DFT results

Q: What does r2SCAN give for SrCaNb₂O₆ (P4mm)?
A: The theoretical band-gap energy is 0.00 eV.

Measurements on bulk MgZn (phase not stated) find a band gap of 0 eV (metallic, no gap).
Q: What does PBEsol give for the (100) surface of MgZn (Pmmn) (7.8 Å film)?
A: The theoretical band-gap energy is 0.00 eV.

Q: What does r2SCAN+D3(BJ) give for RbBiO2 (C2/c)?
A: The theoretical band-gap energy is 2.37 eV.

In the lab, Sc2O3 (Ia-3) shows a band gap of 6.0 eV (approximate).
Q: What does PBE give for B-type Sc₂O₃ (C2/m)?
A: The theoretical band-gap energy is 3.55 eV.

Q: What does PBE+D3(BJ) give for a 2D form of Bi₅SbSeTe₈ (Cm) (2 layers)?
A: The theoretical band-gap energy is 0.43 eV.

Experiment gives bulk NbAs (I41md) a band gap of 0 eV (metallic, no gap).
Task: estimate the PBE result for the (100) surface of NbAs (I4₁md) (6.9 Å film).
Answer: theoretical band-gap energy 0.00 eV

Experiment gives bulk MgO (Fm-3m) a band gap of 7.8 eV (direct).
Q: What does MS2 give for the (101̄0) surface of wurtzite MgO (8.6 Å film)?
A: The theoretical band-gap energy is 3.10 eV.

Measurements on SiO2 (quartz, P3121) find a band gap of 9.0 eV (approximate).
Q: What does HSE06 give for alpha-cristobalite SiO₂ (P4₁2₁2)?
A: The theoretical band-gap energy is 7.40 eV.

Experimentally, bulk Ga2AsP (alloy, F-43m) has a band gap of 2.0 eV (300 K).
Task: estimate the HSE06@PBE result for the (010) surface of Ga₂AsP (Cm) (11.7 Å film).
Answer: theoretical band-gap energy 1.89 eV

When LuN (Fm-3m) is measured, the band gap is 1.55 eV (rock-salt).
Task: estimate the PBEsol result for LuN (Fm-3m).
Answer: theoretical band-gap energy 0.00 eV

In experiments on bulk Pd (Fm-3m), the band gap is 0 eV (a metal, no gap).
Q: What does r2SCAN give for the (0001) surface of hcp Pd (4.6 Å film)?
A: The theoretical band-gap energy is 0.00 eV.

Task: estimate the PBEsol result for the (112̄0) surface of NiFe (R3̄m) (4.9 Å film).
Answer: theoretical band-gap energy 0.00 eV

Task: estimate the PW91 result for RuCoAl2 (P4/mmm).
Answer: theoretical band-gap energy 0.00 eV

Task: estimate the PBE result for a (0001) film of Zn (about 7 Å thick, with Al for the outermost Zn).
Answer: theoretical band-gap energy 0.00 eV

Task: estimate the PBE+D3(BJ) result for BiSbTe₃ (P2/m) (remark: doubtful: the gap is so narrow that the bands may be crossed or inverted).
Answer: theoretical band-gap energy 0.11 eV

Experiment gives ZnSe (F-43m) a band gap of 2.67 eV (300 K, direct).
Task: estimate the PBEsol result for zinc blende ZnSe (F4̄3m).
Answer: theoretical band-gap energy 1.24 eV

In the lab, bulk Si3N4 (amorphous) shows a band gap of 5.0 eV (approximate value).
Q: What does PBE0@PBE give for the (0001) surface of beta-Si3N4 (P63/m) (4.4 Å film)?
A: The theoretical band-gap energy is 3.35 eV.

Q: What does PBE give for Nb₃W₅ (Im3̄m)?
A: The theoretical band-gap energy is 0.00 eV.

In experiments on bulk Ta (Im-3m), the band gap is 0 eV (a metal, no gap).
Task: estimate the PBE result for the (001) surface of Ta (Im3̄m) (13.1 Å film).
Answer: theoretical band-gap energy 0.00 eV

Q: What does LDA give for Be₂TeSe (Cm)?
A: The theoretical band-gap energy is 1.91 eV.

Task: estimate the PBE result for AuAg2 (P-3m1).
Answer: theoretical band-gap energy 0.00 eV

Task: estimate the HSE06 result for the (112̄0) surface of NaBiSeTe (R3m) (6.5 Å film).
Answer: theoretical band-gap energy 1.19 eV

Q: What does HSE06 give for the (010) surface of Ge₂BiSbTe₅ (Cm) (6.1 Å film)?
A: The theoretical band-gap energy is 0.89 eV.

Task: estimate the optB86b-vdW result for a 2D form of InGaSSe (R3m) (1 layer).
Answer: theoretical band-gap energy 1.30 eV